Simulation summary

According to PBE, L10 MnGa (P4/mmm, #123) has a N(E) within ~0.2 eV of E<sub>F</sub> of 0.459 states/eV per atom, a mean magnitude of the group velocity on the Fermi surface of 5.383 10⁵ m/s, a spin polarisation near the Fermi level of -29.75 % and a maximum atom-resolved spin moment of 2.835 μ_B.
At the revTPSS level, Mg4AuBi2Sb3 (Pm) shows a N(E) within ~0.2 eV of E<sub>F</sub> of 0.083 states/eV per atom.
At the PBEsol level, Fe<sub>2</sub>Co (R32, #155) shows a N(E) within ~0.2 eV of E<sub>F</sub> of 1.419 states/eV per atom.
According to optB88-vdW, Sn<sub>2</sub>SiC (R3m, #160) has a N(E) within ~0.2 eV of E<sub>F</sub> of 0.210 states/eV per atom and a mean magnitude of the group velocity on the Fermi surface of 3.706 10⁵ m/s.
At the PBE+SOC level, Ag2PdSn (Pm) shows a N(E) within ~0.2 eV of E<sub>F</sub> of 0.389 states/eV per atom.
At the PBE level, Pt3NiSi4 (Pm) shows a N(E) within ~0.2 eV of E<sub>F</sub> of 0.262 states/eV per atom.
According to r2SCAN+D3(BJ), L12 La<sub>3</sub>In (Pm-3m, #221) has a N(E) within ~0.2 eV of E<sub>F</sub> of 1.371 states/eV per atom and a mean magnitude of the group velocity on the Fermi surface of 2.985 10⁵ m/s.
At the r2SCAN+D3(BJ) level, AuAlI4 (R-3m) (at 0.5 GPa) shows a N(E) within ~0.2 eV of E<sub>F</sub> of 0.818 states/eV per atom.
At the r2SCAN level, FeCoNi (P3m1) (+1.5% biaxial strain in the (0001) plane) shows a N(E) within ~0.2 eV of E<sub>F</sub> of 1.070 states/eV per atom, a mean magnitude of the group velocity on the Fermi surface of 2.797 10⁵ m/s, a spin polarisation near the Fermi level of -74.07 % and a maximum atom-resolved spin moment of 2.871 μ_B.
According to PBE, ordered Ti<sub>0.75</sub>Hf<sub>0.25</sub> (P6<sub>3</sub>/mmc, #194) (in the Ti<sub>3</sub>Al lattice) has a N(E) within ~0.2 eV of E<sub>F</sub> of 0.995 states/eV per atom.
According to PBE, Hf2ZrVSi4 (Pmmm) (at 12 GPa) has a N(E) within ~0.2 eV of E<sub>F</sub> of 0.576 states/eV per atom.
According to PW91, MoSiC<sub>2</sub> (P6<sub>3</sub>mc, #186) has a N(E) within ~0.2 eV of E<sub>F</sub> of 0.356 states/eV per atom.
At the PBEsol level, EuLuCl<sub>6</sub> (P-6, #174) shows a N(E) within ~0.2 eV of E<sub>F</sub> of 0.953 states/eV per atom, a spin polarisation near the Fermi level of 98.76 % and a maximum atom-resolved spin moment of 6.159 μ_B.
When YZn (Pm-3m) is measured, the C11 is 94 GPa and the C12 is 46.5 GPa (single crystal, single-crystal measurement). At the PBEsol level, B2 YZn (Pm-3m, #221) shows a N(E) within ~0.2 eV of E<sub>F</sub> of 1.159 states/eV per atom, a mean magnitude of the group velocity on the Fermi surface of 2.866 10⁵ m/s, a G<sub>Hill</sub> of 35.13 GPa, an E<sub>VRH</sub> of 89.74 GPa, an elastic constant C<sub>11</sub> of 97.25 GPa and an elastic constant C<sub>12</sub> of 52.16 GPa.
As measured, unstrained FeTe (P4/nmm) has an ordered moment of 2 μB (for Fe, approximate, slightly off-stoichiometric). According to revTPSS, FeTe (P6<sub>3</sub>/mmc, #194) (in the MnTe lattice) has a N(E) within ~0.2 eV of E<sub>F</sub> of 1.339 states/eV per atom and a maximum atom-resolved spin moment of 3.071 μ_B.
According to optB88-vdW, CaMn<sub>2</sub>SbBi (P3m1, #156) (remark: doubtful) has a N(E) within ~0.2 eV of E<sub>F</sub> of 0.320 states/eV per atom.
At the LDA level, ordered Zr<sub>0.25</sub>Hf<sub>0.75</sub>N (C2/m, #12) shows a N(E) within ~0.2 eV of E<sub>F</sub> of 0.313 states/eV per atom.
At the PBEsol level, AgGaSeTe (Cm, #8) (uniaxial [001] strain of -1.6%) shows a N(E) within ~0.2 eV of E<sub>F</sub> of 0.424 states/eV per atom, a mean magnitude of the group velocity on the Fermi surface of 6.818 10⁵ m/s, a strain energy E<sub>s</sub> of 0.838 meV/atom and an axial stress under uniaxial loading (tensile positive) of -0.575 GPa.
At the LDA level, Cd<sub>7</sub>Sn (P4/mmm, #123) shows a N(E) within ~0.2 eV of E<sub>F</sub> of 0.334 states/eV per atom.
According to rev-vdW-DF2, Ti<sub>2</sub>Ta<sub>2</sub>Si<sub>3</sub>Ge (Pmm2, #25) has a N(E) within ~0.2 eV of E<sub>F</sub> of 0.456 states/eV per atom.
At the optB88-vdW level, ordered Au<sub>2</sub>Sb<sub>0.5</sub>As<sub>0.5</sub> (P4mm, #99) (in the Cu<sub>4</sub>SbAs lattice) shows a N(E) within ~0.2 eV of E<sub>F</sub> of 0.318 states/eV per atom.
At the r2SCAN level, ReMoO<sub>6</sub> (P4/mmm, #123) (biaxially strained by +2% in the (001) plane) shows a N(E) within ~0.2 eV of E<sub>F</sub> of 0.164 states/eV per atom, a strain energy E<sub>s</sub> of 21.61 meV/atom and a mean in-plane stress (negative in compression) of 12.07 GPa.
According to PBE, α-MoB2 (P6/mmm) (-3% biaxial strain in the (0001) plane) has a N(E) within ~0.2 eV of E<sub>F</sub> of 0.486 states/eV per atom and a mean magnitude of the group velocity on the Fermi surface of 6.525 10⁵ m/s.
At the PBE level, Ti<sub>3</sub>WSi<sub>4</sub> (Pm, #6) shows a N(E) within ~0.2 eV of E<sub>F</sub> of 0.558 states/eV per atom.